DFT results

| Compound | Space group | Theory | Result | lab value |
|---|---|---|---|---|
| SrAgSb | No. 194 | DFT-PBEsol | volume 27 Å³/atom | volume 27.93 Å³/atom (diffraction) |
| Ca5Au2O8 | No. 139 | SG4 | hole mass (harmonic mean over directions) 1.545 m_e | - |